{"compound": "Ge1 Pt3", "space_group": "#140", "system": "P = 9 GPa", "method": "DFT (r2SCAN)", "dilatation ΔV/V [%]": -3.572}
{"compound": "C1 Te2", "space_group": "#60", "system": "P = 2 GPa", "method": "SCAN", "remark": "doubtful: it includes the strain energy of another functional's geometry", "relative enthalpy ΔH vs. the P42/mnm polymorph [meV per atom]": -43.17}
{"compound": "CuMnO2", "space_group": "P-1", "method": "PBE0", "net magnetization [Bohr magnetons per atom]": 0.00}
{"compound": "ordered PtS0.2Se0.8Te", "space_group": "#156", "system": "(0001) in-plane biaxial strain of -0.5%", "method": "rev-vdW-DF2", "cell volume per atom [Å³/atom]": 22.2}
{"compound": "ordered Ti0.5Zr0.5N", "space_group": "#12", "system": "under uniaxial strain of -0.8% in the [010] direction", "method": "DFT-PBEsol", "cell volume per atom [Å³/atom]": 10.6}
{"compound": "ordered Rb0.5Li1.5S", "space_group": "#12", "system": "(100) in-plane biaxial strain of +2.25%", "method": "TASK", "calculated direct gap Eg,dir [eV]": 5.625}
{"compound": "Hf1 S6 Ti2", "space_group": "#12", "method": "r2SCAN+D3(BJ)", "formation energy from the elements [eV/atom]": -1.67}
{"compound": "ordered Sb2S1.5Se1.5", "system": "sheet, isotropic in-plane strain of +2%", "method": "DFT-PBEsol", "electron effective mass [mₑ]": 0.14}
{"compound": "Ag1 F1 Sr1 Te1", "space_group": "#129", "method": "DFT-PBEsol", "arithmetic mean of the Voigt and Reuss shear moduli [GPa]": 23.28, "Hill Young's modulus EH [GPa]": 60.99, "elastic tensor component C11 [GPa]": 97.86, "elastic tensor component C12 [GPa]": 33.06, "elastic tensor component C13 [GPa]": 42.47}
{"compound": "ordered W0.5Mo0.5O3", "space_group": "#156", "system": "P3m1 ordering, 67% unlike pairs", "method": "DFT (r2SCAN)", "hole effective mass (harmonic mean over directions) [mₑ]": 1.934, "E − E(R3m ordering) [meV per atom]": -0.350}
{"compound": "Br1 Cr1 Se1", "space_group": "#12", "system": "parallel magnetic moments", "method": "hybrid DFT (HSE06)", "calculated band gap [eV]": 1.48}
{"compound": "Hg1 Pb2 Se3 Sn1 Te1", "space_group": "#6", "system": "P = 1.5 GPa", "method": "SCAN", "calculated band gap [eV]": 0.00}
{"compound": "Cl4 Si1", "space_group": "#217", "method": "HSE06+D3", "lattice constant a [Å]": 7.159, "crystal density [g/cm3]": 1.538, "average nearest-neighbor distance ⟨dNN⟩ [Å]": 2.016, "minimum first-shell distance around Cl [Å]": 2.016, "largest Cl–ligand distance in the first coordination shell [Å]": 2.016, "experimental value": "Cl4 Si1 (phase not stated): density 1.9 g/cm³ (solid)"}
{"compound": "Ge1 Ir1", "space_group": "#12", "method": "hybrid DFT (HSE06)", "calculated band gap [eV]": 0.00, "experimental value": "Ge1 Ir1 (Pnma): band gap 0 eV (a metal, no gap)"}
{"compound": "C5 Pb3 Si4", "space_group": "#156", "method": "DFT-PBEsol", "cell volume per atom [Å³/atom]": 16.2}
{"compound": "Mo1 O4 Zn1", "space_group": "#15", "method": "hybrid DFT (HSE06)", "remark": "doubtful: it includes the strain energy of another functional's geometry", "formation energy from the elements [eV/atom]": -1.76, "experimental value": "Mo1 O4 Zn1 (P-1): formation enthalpy -1139.7 kJ/mol"}